Calculated properties

crystal, symmetry, system, theory, remark, computed VBM–CBM gap [eV], lab value
orthorhombic BaScLiSSe2, "Cmcm, no. 63", -, evGW0@r2SCAN, -, 2.84, -
CdSbP, I212121, -, HSEsol, -, 0.42, -
Sn2Bi2TeS4, Cm, -, PBEsol, doubtful: the gap is so narrow that the bands may be crossed or inverted, 0.09, -
cubic Si3Ge, "Fm-3m, no. 225", -, HSE06, -, 0.00, -
TiZrC, R-3m, -, HSE06, -, 0.00, -
γ-tellurium dioxide, -, under +3% shear between [010] and [001], mBJ, -, 3.95, "unstrained TeO2 (P43212): band gap 3.69 eV (powder, 295 K, diffuse reflectance)"
In3Al2P4Sb, Imm2, -, HISS+SOC, -, 1.55, -
Rb2Na2SeTe, P4mm, -, HSE06, -, 2.72, -
rhombohedral InGa3Sb4, "R3m, no. 160", -, HSEsol+SOC, -, 0.00, "Ga0.75In0.25Sb (alloy, F-43m): band gap 0.5 eV (polycrystal, 300 K, electrical and optical)"
CuAl6Si2, P-62m, -, r²SCAN, -, 0.00, -
HfSn2S6, R-3, -, GW (G0W0@r2SCAN), -, 1.75, -
monoclinic Ga2Al3As5, "Cm, no. 8", "[100] axis strained by -2.4%, remaining dimensions unchanged", HSE06, -, 1.88, -
triclinic AuGaTe2, "P1, no. 1", -, HISS, doubtful: it relaxed to a cell whose proportions differ from the given one's by over 8%, 1.37, -
tetragonal NbW2Au3, "P4/mmm, no. 123", -, r²SCAN, -, 0.00, -
tetragonal Cs2ThBr5I, "I4mm, no. 107", [100] axis strained uniaxially by -1.6%, HSE06, -, 4.85, -
orthorhombic Fe2Pd4CuPt, "Cmmm, no. 65", P = 4 GPa, PBEsol+DMFT, -, 0.00, -
monoclinic HfOI2, "Cm, no. 8", -, SCAN, -, 1.36, -
BeInAlS4, I-4, -, HSE06, -, 3.49, -
tetragonal platinum monosulfide, "P4_2/mmc, no. 131", ε_biax = -0.8% in the (110) plane, PBEsol, -, 0.48, unstrained PtS (P42/mmc): optical gap 0.8 eV (298 K)
CrAu3, Pm-3m, -, HSE03, not the ground state, 0.00, -
monoclinic WV2S5Te, "Cm, no. 8", same cell size and shape as WMo2S5Te, HSE06+D3(BJ), -, 0.00, -
monoclinic Cd2PbHgSTe3, "Pm, no. 6", -, rSCAN, -, 0.47, -
monoclinic Si2GeC, "Cm, no. 8", -, PBEsol, -, 0.74, -
tetragonal TaCuAl, "P4/nmm, no. 129", -, rMS-RPBEl, -, 0.00, -